1. Ag2CoSnS4 [I-42m], +1.6% biaxial strain in the (100) plane: HISS volume 23.1 Å³/atom
2. lithium scandium sulfide (LiScS2) [P-3m1, No. 164]: PBEsol volume 17.4 Å³/atom
3. As5AlN3P3 [P3m1, No. 156]: TM volume 19.6 Å³/atom
4. sulfur (S) [P3_221, No. 154]: r²SCAN+D3(BJ) volume 24.0 Å³/atom [measured: S (Fddd): volume = 26.15 Å³/atom (293 K, diffraction)]
5. NbSe2Br2 [C2/m, No. 12]: r²SCAN+D3(BJ)-ATM+SOC volume 26.0 Å³/atom [measured: volume = 25.58 Å³/atom (293 K, diffraction)]
6. AlGa3As2Sb2 [Pmm2, No. 25], (100) plane strained biaxially by +1.6%: PBEsol volume 26.2 Å³/atom
7. AgAl6 [C2/m]: HSE06 volume 16.5 Å³/atom
8. monoclinic Y2O3 [C2/m], +2.25% uniaxial strain along [100]: SevenNet-0+D3(BJ) (machine-learned potential) volume 14.0 Å³/atom [measured: unstrained Y2O3 (Ia-3): volume = 14.87 Å³/atom (diffraction)]
9. Zr3Mn2Pd intermetallic [P4/mmm, No. 123]: PBEsol volume 16.4 Å³/atom
10. magnesium metasilicate (MgSiO3) [C2/m, No. 12]: r2SCAN volume 9.9 Å³/atom [measured: MgSiO3 (Pbca): volume = 10.41 Å³/atom (diffraction)]
11. gadolinium scandium oxide (Gd3ScO) [Pm-3m, No. 221]: HISS (remark: not the ground state) volume 24.7 Å³/atom
12. lutetium tantalum selenide (LuTaSe4) [P2/c, No. 13]: HSE06 volume 24.5 Å³/atom
13. AgInRuH6 [P312]: r2SCAN volume 10.1 Å³/atom
14. Ga2In5Sb3As4 [R3m, No. 160], -3.6% [0001] uniaxial strain: r²SCAN+D3(BJ) volume 28.6 Å³/atom
15. Hf4ON [Cmmm]: SevenNet-0 (machine-learned potential) volume 15.6 Å³/atom
16. TaRhCoZn intermetallic [I-4m2, No. 119], at p = 10 GPa: optB86b-vdW volume 13.1 Å³/atom
17. silicon diselenide (SiSe2) [P2_1/c, No. 14]: SCAN+rVV10 volume 26.6 Å³/atom [measured: SiSe2 (Ibam): volume = 28.25 Å³/atom (diffraction)]
18. zirconium nitride (Zr2N) [I4_1/amd, No. 141], (001) plane strained biaxially by +4.5%: rev-vdW-DF2 volume 17.1 Å³/atom
19. W3TiRh2 intermetallic [Fmm2, No. 42]: r2SCAN volume 15.7 Å³/atom
20. 2H-WSe2 [P63/mmc], +3% uniaxial strain along [11-20]: PET-OMAD-S+D3(BJ) (machine-learned potential) volume 19.1 Å³/atom [measured: unstrained WSe2 (P63/mmc): volume = 20.15 Å³/atom (diffraction)]
21. zirconium aluminum boride (Zr4AlB7) [P-6m2, No. 187]: PET-OMAD-S (machine-learned potential) volume 11.0 Å³/atom
22. Ca6Te2S3Se [C2, No. 5]: PBEsol volume 25.7 Å³/atom
23. HfLiNi [I4mm]: AM05 volume 14.8 Å³/atom
24. LiO2 [Immm]: optB88-vdW volume 9.3 Å³/atom [measured: LiO2 (Fm-3m): volume = 8.59 Å³/atom (diffraction)]
25. Ga5NP4 [Imm2]: PET-MAD-S 1.6 (machine-learned potential) volume 18.2 Å³/atom
26. CSi7 [Cm]: r2SCAN volume 17.3 Å³/atom
27. ScHfW4 intermetallic [F-43m, No. 216]: PBEsol volume 17.9 Å³/atom
28. lithium tantalum niobium oxide (Li2TaNbO6) [Amm2, No. 38], (001) plane strained biaxially by +1%: PET-OMat-S (machine-learned potential) volume 14.5 Å³/atom
29. C15 Co2Nb: r2SCAN volume 12.4 Å³/atom [measured: volume = 12.95 Å³/atom (diffraction)]
30. strontium trisulfide (SrS3) [Aea2, No. 41]: WC volume 24.0 Å³/atom
31. Fe8B3C [P422]: HSE06 volume 9.5 Å³/atom
32. sodium tin hydride (NaSnH) [P2_1/m, No. 11]: AM05 volume 21.6 Å³/atom